We ran HSE06 on the (11-20) face of BiGaTeO₆ (P312, No. 149) (10.4 Å thick) and found that its electron affinity is 4.3 eV. We ran HISS on Cs₂RbMnO₄ (Imm2, No. 44) and found that its net moment is 0.2 μB/atom. When Pt substituting for Ni (site 2 of 2) in α-NiMoO4 (C2/m) (1 in 4) is calculated with r²SCAN+rVV10, the net spin moment of the cell is 6 μB and the largest spin moment on one atom is 1.660 μB. We ran r²SCAN on an aluminum atom occupying a germanium lattice site in ZnGeSn₂O₆ (R3, No. 146) (1 of 4 replaced) and found that its lattice constant a is 5.369 Å, its lattice constant c is 14.39 Å, its mean distance from the doped site to its 6 nearest neighbours is 1.969 Å and its change in volume per atom is 0.184 %. We ran MACE-MPA-0 (machine-learned potential) on ordered Sn₀.₈Ge₀.₂Se (I4, No. 79) and found that its energy of formation is -0.4 eV/atom. We ran PBEsol on the (1 1 0) face of ScIrCoGa (F-43m, No. 216) (10.7 Å thick) (remark: doubtful) and found that its spin polarisation near the Fermi level is -16.78 %. We ran r²SCAN on I substituting for Se in CdHgC4N4Se4 (P1) (1 in 8) and found that its net spin moment of the cell is 1 μB and its largest spin moment on one atom is 0.280 μB. We ran HSE06 on Ta2Nb2Ru5Co (Cm) (remark: doubtful: it includes the strain energy of another functional's geometry) and found that its energy of formation is -0.4 eV/atom. We ran r²SCAN on a (100) thin film of YAl₃O₆ (≈10-Å-thick layer with the outermost Al substituted by Lu, indices in the ordered crystal's lattice basis) and found that its electron affinity is 1.2 eV. We ran r²SCAN on Ga7AlN5P3 (Pm) and found that its lattice constant a is 5.636 Å, its lattice constant b is 3.417 Å and its lattice constant c is 11.89 Å. When Sc₃Zn₂In (P4/mmm, No. 123) is calculated with r²SCAN+SOC, the volume is 20 Å³/atom. When a neutral copper vacancy (site 4 of 5) in Cu₁₄ZnIn (P4/mmm, No. 123) (relative to the pure elements, supercell of 32 atoms) is calculated with r²SCAN+rVV10, the defect formation energy is 1.4 eV. Experiment gives Li4GeO4 (Cmcm) a volume of 9.60 Å³/atom (diffraction). When Li4GeO4 (Cmcm) is calculated with PBEsol, the volume is 10 Å³/atom. When the (1 1 0) face of Rh₄Co (I4/m, No. 87) (8.3 Å thick) is calculated with r²SCAN+rVV10 (remark: doubtful: it includes the strain energy of another functional's geometry), the surface energy is 3.1 J/m2. We ran r²SCAN on CuAu₅Ag₂In₆Sn₂ (Fmm2, No. 42) and found that its energy of mixing from Au3AgIn3Sn and Cu3AgIn3Sn in the Pmm2 structure is 10.91 meV/atom. We ran HSE03 on a cadmium atom occupying a magnesium lattice site in Mg₃Ir₂CuIn₃ (P-62m, No. 189) (1 of 9 replaced) and found that its density of states within about 0.4 eV of the Fermi level is 0.351 states/eV per atom. We ran PET-OMat-S (machine-learned potential) on Pd6Au4MgAl (Amm2) and found that its transverse speed of sound in a polycrystal is 1.588 km/s and its elastic Debye temperature is 211.6 K. When a neutral As vacancy (8-fold site) in Ca6As3O2 (I4/mmm) (33-atom cell, from the pure elements) is calculated with PET-OMat-S (machine-learned potential), the defect formation energy is 1.1 eV. When a bismuth atom occupying a sulfur lattice site (site 3 of 4) in HfZr₂TaS₈ (C2/m, No. 12) (1 of 16 replaced) is calculated with SG4, the density of states within about 0.4 eV of the Fermi level is 0.389 states/eV per atom. When the (0 1 0) face of strontium metavanadate (SrV₂O₆) (C2/m, No. 12) (7.3 Å thick) is calculated with PBEsol+U (remark: doubtful: it includes the strain energy of another functional's geometry), the surface energy is 0.6 J/m2. When a neutral interstitial fluorine atom in CdHgZnS₃ (P3m1, No. 156) (24-atom supercell) is calculated with PBEsol (remark: doubtful), the net spin moment of the cell is 0.425 μB and the largest spin moment on one atom is 0.032 μB. When the (010) surface of K2S2O5 (P21/m) (9.2 Å film) is calculated with vdW-DF2, the ionization energy is 6.2 eV. When a two-dimensional structure of Ca₂FeO₃Br (P4/nmm, No. 129) (1L) is calculated with rVV10 (remark: not the ground state), the cleavage energy is 0.3 J/m2. We ran r²SCAN on a (110) thin film of Zr₂NbIn (roughly 12 Å in thickness, outermost In sites occupied by Sn) and found that its work function is 4.3 eV.